Calculated properties

According to HSE06, Fe5Pt4Ni (space group No. 123) (+0.75% uniaxial strain along [001]) has a mean atomic volume of 14 Å3/atom.

At the HSE06 level, InAl5As5Sb (space group Cm) (+1.6% uniaxial strain along [010]) shows a mean atomic volume of 25 Å3/atom.

At the HSE06 level, CdZn5Se4Te2 (space group No. 157) (+1.6% biaxial strain in the (0001) plane) shows a mean atomic volume of 27 Å3/atom.

According to GFN1-xTB (tight binding), GeSn8C (space group No. 160) has a mean atomic volume of 28 Å3/atom.

According to PBEsol, Hf2Nb3MoN6 (space group No. 38) (-2% biaxial strain in the (001) plane) has a mean atomic volume of 10 Å3/atom.

According to PET-OMAD-S (machine-learned potential), Ca4ZnCu5Sn2 (space group No. 38) has a mean atomic volume of 19 Å3/atom.

According to PBEsol, HfRhIn5 (space group No. 123) has a mean atomic volume of 21 Å3/atom.

According to MACE-MPA-0 (machine-learned potential), YAgCuSn (space group F-43m) has a mean atomic volume of 20 Å3/atom.

At the MACE-MPA-0 (machine-learned potential) level, NdHgPO (space group No. 166) shows a mean atomic volume of 20 Å3/atom.

At the r²SCAN level, Cd2Ta3O8 (space group No. 12) shows a mean atomic volume of 13 Å3/atom.

At the r²SCAN level, CrAlF6 (space group No. 123) (P4/mmm order with 67% unlike pairs) shows a mean atomic volume of 13 Å3/atom.

At the PBEsol level, ZnSiO3 (zinc metasilicate) (space group No. 161) shows a mean atomic volume of 8 Å3/atom. Experiment gives ZnSiO3 (C2/c) a volume of 11.05 Å³/atom (diffraction).

At the r²SCAN level, hexagonal zinc selenide (-0.75% uniaxial strain along [1-100]) shows a mean atomic volume of 23 Å3/atom. When unstrained ZnSe (P63mc) is measured, the volume is 22.39 Å³/atom (diffraction).

According to r²SCAN, Pt7Pb (space group No. 225) has a mean atomic volume of 16 Å3/atom.

At the PBEsol level, hexagonal Mn3Sn (space group No. 194) (at 2 GPa) shows a mean atomic volume of 13 Å3/atom. Experimentally, Mn3Sn (P63/mmc) at ambient pressure has a volume of 15.77 Å³/atom (diffraction).

According to r²SCAN, Zr4Pt2NiPd (space group No. 6) (+0.8% biaxial strain in the (001) plane) has a mean atomic volume of 19 Å3/atom.